Computed values

Zr3C2S (P63/mmc), neutral Zr vacancy (3-fold site), 48-atom cell / r2SCAN / mean outward shift of the defect site's first shell of neighbours 0.119 Å / largest shift of a host atom 0.120 Å
Ca₃Ag₇Zn₂ (R3̄m) / PBEsol / elastic constant C33 112.6 GPa / elastic constant C44 25.18 GPa / Poisson's ratio (Hill average) 0.366 / longitudinal speed of sound in a polycrystal 3.828 km/s / transverse speed of sound in a polycrystal 1.760 km/s / elastic Debye temperature 217.4 K
Cs₂AgCuCl₆ (I4/mmm) / SevenNet-l3i5 (machine-learned potential) / volume 29.5 Å³ per atom
Sc₃HfCu₂ (P4mm) / r2SCAN / elastic constant C13 63.75 GPa / elastic constant C33 120.3 GPa / elastic constant C44 49.09 GPa / largest spin moment on one atom 0.414 μB / Poisson's ratio (Hill average) 0.283 / longitudinal speed of sound in a polycrystal 4.721 km/s
CaZn₂Bi₂(101̄1) surface (P3̄m1), 7.0 Å thick film / PBEsol / surface energy 0.26 J/m²
La₃In₂Ge (P3̄m1) / PET-MAD-S 1.6 (machine-learned potential) / shear modulus (Hill average) 12.43 GPa / Young's modulus (Hill average) 34.66 GPa / elastic constant C11 80.08 GPa / elastic constant C12 57.08 GPa / elastic constant C13 31.12 GPa / elastic constant C33 94.13 GPa
YSc₂Pd₄Zn (R3̄m), lithium replacing zinc, 1/4 substitution / r2SCAN / substitution energy 0.22 eV
CoNiB₂ (Pmc2₁) / PBEsol / calculated band gap 0.00 eV
Ti₃VC₂N₂(010) surface (Cm), 7.4 Å thick film / HISS / work function 3.58 eV
AuSb₄Te₇ (P3̄m1), tin replacing antimony (site 2 of 2), 1/12 substitution / optB88-vdW / density of states within about 0.4 eV of the Fermi level 0.408 states/eV per atom
CoPdAu2In (P3m1), Ag substituting for In, 1 in 6 / HSEsol / density of states within about 0.4 eV of the Fermi level 0.349 states/eV per atom / net spin moment of the cell 0.019 μB / largest spin moment on one atom 2.177 μB
ZnSiO₃ (R3m), gallium replacing zinc, 1/7 substitution / r2SCAN / lattice constant a 3.115 Å / lattice constant c 16.64 Å / mean distance from the doped site to its 6 nearest neighbours 1.995 Å / change in volume per atom -0.750 %
orthorhombic CaTiO3 (Pnma), Cu substituting for Ca, 1 in 8 / HSE06 (remark: doubtful) / calculated widest gap near the Fermi level 3.143 eV [experiment: undoped CaTiO3 (Pnma): band gap = 3.24 eV (powder, diffuse reflectance)]
RbMgSb (P4/nmm) / HSE06 / lattice constant a 4.887 Å / lattice constant c 8.584 Å / density 3.750 g/cm³ / mean distance to the nearest neighbour 3.196 Å / shortest distance between two atoms 2.931 Å
WSi, thin (101)-oriented layer, ~11 Å thick / HSE06 / calculated band gap 0.00 eV
UIrSn (P6̄2m) / HSE06 / density of states within about 0.2 eV of the Fermi level 0.228 states/eV per atom / spin polarisation near the Fermi level 35.03 % / largest spin moment on one atom 1.977 μB
Mg₃Y₃AuCu₂(101̄0) surface (P6̄2m), 12.8 Å thick film / rev-vdW-DF2 (remark: doubtful: it includes the strain energy of another functional's geometry) / surface energy 1.28 J/m²
AgZn₂GaSe₄ (Pm), germanium replacing gallium, 1/4 substitution / PET-OMat-S (machine-learned potential) / substitution energy 1.14 eV
Pt₃TeSSe₄ (P3m1), neutral tellurium on the selenium site (site 4 of 4), 36-atom supercell, referenced to the pure elements / r2SCAN (remark: doubtful: it includes the strain energy of another functional's geometry) / defect formation energy 0.12 eV
Ta₄ReMo₂Ir (Pmmm) / HSE06 / energy of formation -0.52 eV per atom
Ag₆InGa₈ (R3̄), neutral gallium vacancy (9-fold site), 30-site supercell / HSE06 / density of states within about 0.4 eV of the Fermi level 0.262 states/eV per atom
BeSb₂ (C2/c), lead replacing antimony (site 4 of 5), x_Pb = 3.12% / HSE06 (remark: doubtful) / calculated widest gap near the Fermi level 0.399 eV / calculated gap between filled and empty levels 0.000 eV
Ti₃Ta₄NbC₄ (P3m1), zirconium replacing niobium, 1/4 substitution / r2SCAN / density of states within about 0.4 eV of the Fermi level 0.626 states/eV per atom
TlCoBiCl₆(112̄0) surface (P312), 6.7 Å thick film / PBEsol / largest spin moment on one atom 2.360 μB
MgSc3N (P1) / HSEsol / density of states within about 0.4 eV of the Fermi level 0.597 states/eV per atom
LaNi₄Zn₈ (C2/m), copper replacing zinc (10-fold site), 1/16 substitution / r2SCAN / density of states within about 0.4 eV of the Fermi level 0.526 states/eV per atom
TaRh₇ (Fm3̄m), ruthenium replacing rhodium (next to 12 Rh), 1/28 substitution / r2SCAN / lattice constant a 7.667 Å / mean distance from the doped site to its 12 nearest neighbours 2.695 Å / change in volume per atom -0.079 %
Ti₂HgBr₄ (C2/m) / PBEsol / bulk modulus 15 GPa
Co₃Ni (Pmmn) / PBEsol+SOC / density of states within about 0.2 eV of the Fermi level 0.719 states/eV per atom / largest spin moment on one atom 1.625 μB / largest orbital moment on one atom, in size 0.069 μB
wolframite-type MgMoO₄ (P2/c), silicon replacing oxygen (next to 1 Mg and 2 Mo), 1/16 substitution / mTASK / net spin moment of the cell 0.000 μB / largest spin moment on one atom 0.837 μB
CsScHgF₆ (P312) / HSE06 / calculated widest gap near the Fermi level 5.426 eV / calculated gap between filled and empty levels 5.426 eV
NiBiTe (P3m1) / r2SCAN / lattice constant a 3.936 Å / lattice constant c 5.420 Å / density 9.028 g/cm³ / mean distance to the nearest neighbour 2.585 Å / shortest distance between two atoms 2.542 Å